| Compound | Space group | Case | measured | Functional | Remark | Result |
|---|---|---|---|---|---|---|
| cubic GdPtHgCd | F4̄3m, cubic | - | - | DFT (PBE) | - | total magnetic moment per atom 1.79 μB per atom |
| hexagonal Sc₂CuSiN₄ | P6̄m2, hexagonal | - | - | DFT (PBEsol) | - | E_f -0.83 eV per atom |
| B1 zinc oxide | - | - | ZnO (wurtzite): band gap = 3.44 eV (direct, T up to about 10 K) | HSE06@PBE | - | theoretical electronic band gap 2.71 eV |
| trigonal Pt₃TeSe₅ | P31m, trigonal | -3% [112̄0] uniaxial strain | - | rev-vdW-DF2 | - | electronic DOS in a window of about ±0.2 eV centered on the Fermi energy 0.294 states/eV per atom; energy relative to the unstrained structure 7.003 meV per atom; axial stress under uniaxial loading (tensile positive) -3.346 GPa |
| tetragonal BaSnNb₂O₆ | P4/mmm, tetragonal | - | - | LAK | - | electronic DOS in a window of about ±0.2 eV centered on the Fermi energy 0.302 states/eV per atom |
| tetragonal Hf₃SnO₈ | P4̄m2, tetragonal | pressurized to 12 GPa | - | HSE03 | - | theoretical electronic band gap 3.95 eV |
| tetragonal ZrV₂N₃ | I4/mmm, tetragonal | - | - | SevenNet-0 (machine-learned potential) | - | E_f -1.16 eV per atom |
| monoclinic Pr₂Ta₂O₉ | C2/m, monoclinic | - | - | DFT (PBEsol) | - | Pr-site bond length averaged over the 9 nearest neighbours 2.467 Å |
| trigonal MgCdZnSe₃ | P3m1, trigonal | lattice parameters set to MgCdZnS₃ values | - | PBE+D3(BJ) | - | electron band mass 0.14 mₑ |
| PtPdSi2 | Pmn21 | -1.5% uniaxial strain along [100] | - | r2SCAN meta-GGA | - | largest Pd–ligand distance in the first coordination shell 2.922 Å; average transverse strain 0.591 % |
| orthorhombic Pb₄Zn₂Se₄TeS | Amm2, orthorhombic | - | - | RPBE | - | theoretical electronic band gap 0.00 eV |
| hexagonal CaCdLi₁₀ | P6/mmm, hexagonal | - | - | DFT (PBE) | - | D_calc 1.384 g/cc; average nearest-neighbor distance ⟨dNN⟩ 2.925 Å; unit-cell edge length a 5.647 Å; c-axis length 9.638 Å; mean first-shell distance at the Li site 2.881 Å |
| YB6 | Pm-3m | - | bulk modulus = 165.9 GPa (cubic CaB6-type, 300 K, synchrotron X-ray diffraction in diamond anvil cell) | BLYP | - | bulk modulus 165 GPa |
| orthorhombic In₂Ga₂AlN₅ | Imm2, orthorhombic | - | - | GFN1-xTB (tight binding) | - | V/N 14.2 Å³ per atom |
| Ti3VSi2Ge2 | Pmmm | - | - | r2SCAN meta-GGA | - | lowest optical-branch frequency at the BZ center (negative for an imaginary mode) 59.88 cm-1 |
| cubic CsPbBr3 | Pm-3m | - | - | PW91 | - | theoretical Eg (direct) 1.784 eV |
| trigonal ordered CuCl₀.₅I₀.₅ | P3m1, trigonal | - | - | GW (G0W0 from PBE) | - | theoretical Eg (direct) 1.072 eV |
| tetragonal CaSrZr₂O₆ | P4/mmm, tetragonal | - | - | PET-OMat-S (machine-learned potential) | - | V/N 14.3 Å³ per atom |
| orthorhombic lithium thioindate (LiInS₂) | Pmmm, orthorhombic | - | LiInS2 (Pna21): density = 3.52 g/cm³ (single crystal, as-grown, yellowish) | DFT (PBEsol) | - | D_calc 3.200 g/cc; average nearest-neighbor distance ⟨dNN⟩ 2.526 Å; unit-cell edge length a 3.628 Å; unit cell dimension b 3.888 Å; c-axis length 6.839 Å; In-site bond length averaged over the 4 nearest neighbours 2.510 Å |
| monoclinic Pb₃ZrTi₂O₉ | Pm, monoclinic | under biaxial strain of +2.25% in the (001) plane | - | DFT (PBEsol) | doubtful | electron band mass 1.03 mₑ |
| Fe2PdZn | P4/mmm | - | - | DFT (PBE) | not the ground state | largest on-site spin moment 2.734 μ_B |
| tetragonal Ag₂CuIn | P4/mmm, tetragonal | - | - | TPSS | - | electronic DOS in a window of about ±0.2 eV centered on the Fermi energy 0.284 states/eV per atom; average vF 11.66 10⁵ m/s |
| hexagonal YGe₂ | P6/mmm, hexagonal | - | - | DFT (PBEsol) | - | V/N 20.9 Å³ per atom |
| Ba2ZnMoO6 | Fm-3m | at 16 GPa | - | r2SCAN meta-GGA | - | V/N 12.2 Å³ per atom |
| tetragonal ZrAl | P4/mmm, tetragonal | - | ZrAl (Cmcm): density = 5.02 g/cm³ (X-ray density, Guinier X-ray diffraction) | DFT (PBE) | - | D_calc 5.077 g/cc; average nearest-neighbor distance ⟨dNN⟩ 2.997 Å; unit-cell edge length a 3.046 Å; c-axis length 4.166 Å; Zr-site bond length averaged over the 12 nearest neighbours 3.013 Å |
| monoclinic YGa₂AlN₄ | Pm, monoclinic | - | - | DFT (PBEsol) | - | unit-cell edge length a 5.199 Å; unit cell dimension b 3.306 Å; c-axis length 5.856 Å; D_calc 5.138 g/cc; average nearest-neighbor distance ⟨dNN⟩ 1.943 Å; conventional unit-cell parameter β 90.98 deg |
| orthorhombic Ba₄Ti₃O₁₀ | Cmce, orthorhombic | pressurized to 3 GPa | - | r2SCAN meta-GGA | - | largest Ba–ligand distance in the first coordination shell 2.844 Å; volume strain εV -2.255 % |
| monoclinic ordered PtGe₀.₅Si₀.₅ | P2₁/m, monoclinic | - | - | r2SCAN meta-GGA | - | electronic DOS in a window of about ±0.2 eV centered on the Fermi energy 0.245 states/eV per atom |
| HgZn3S3Se | P3m1 | - | - | MACE-MPA-0 (machine-learned potential) | - | second-order elastic constant C44 21.41 GPa; Poisson's ratio from the Hill-averaged bulk and shear moduli 0.319; polycrystalline P-wave velocity 4.193 km/s; vt (polycrystal) 2.160 km/s; Debye temperature from elastic wave velocities 254.2 K |
| monoclinic HfTiV₂N₄ | P2/m, monoclinic | - | - | DFT (PBE) | - | electronic DOS in a window of about ±0.2 eV centered on the Fermi energy 0.513 states/eV per atom |
| clausthalite (lead selenide) | - | Pnma symmetry before optimization | volume = 28.67 Å³/atom (298 K, diffraction) | GFN1-xTB (tight binding) | - | V/N 26.0 Å³ per atom |
| monoclinic In₃Sn | Cm, monoclinic | - | - | BLYP | without LO-TO splitting | ω_max(Γ) 122 cm-1 |